Simulation summary

r2SCAN gives a (101)-oriented orthorhombic HfVW surface (Imma, No. 74) a specific surface energy of 2.80 J/m^2.

r2SCAN+rVV10 predicts that a (001)-oriented orthorhombic GaLa2Ni surface (Amm2, No. 38) (NM calculation) has a specific surface energy of 0.92 J/m^2.

r2SCANh predicts that LiPbF5 (C2/c) has a theoretical smallest direct gap of 4.92 eV, a mass per unit volume of 4.83 g cm⁻³ and an E_compound − E_competing phases of 31 meV per atom.

r2SCAN+rVV10 gives a (001)-oriented orthorhombic NaS3Tl surface (Cmc21, No. 36) (remark: perhaps lowered by a distortion) a specific surface energy of 0.48 J/m^2.

r2SCAN gives V6GeSi (Pm-3) a theoretical energy band gap of 0.00 eV.

r2SCAN+rVV10 predicts that monoclinic Cd2SeTe3Zn2 (C2, No. 5) has a mass per unit volume of 5.73 g cm⁻³, an E_compound − E_competing phases of 23 meV per atom and a cohesive energy of the solid of 2.61 eV/atom.

r2SCAN gives orthorhombic Gd3O7Tc (Amm2, No. 38) a mass per unit volume of 7.72 g cm⁻³ and a cohesive energy of the solid of 6.58 eV/atom.

r2SCAN+rVV10 gives tetragonal La2Sb4Zn (P-4m2, No. 115) a shear elastic modulus of 30 GPa and a Young's modulus (Y) of 77 GPa.

r2SCAN gives orthorhombic Ca5SSe4 (Immm, No. 71) an E_f of -2.35 eV/atom.

HSE06+D3 predicts that TlSe-type TlInTe2 (I4/mcm) has a V/N of 30.7 Å³ per atom. In the lab, it shows a volume of 32.38 Å³/atom (diffraction).

r2SCAN predicts that a (001)-oriented monoclinic HfSSe2 surface (P21/m, No. 11) has a specific surface energy of 0.05 J/m^2.

r2SCAN+rVV10 gives tetragonal Ag2BaRbTe4 (I4mm, No. 107) a bulk modulus B_0 of 33 GPa.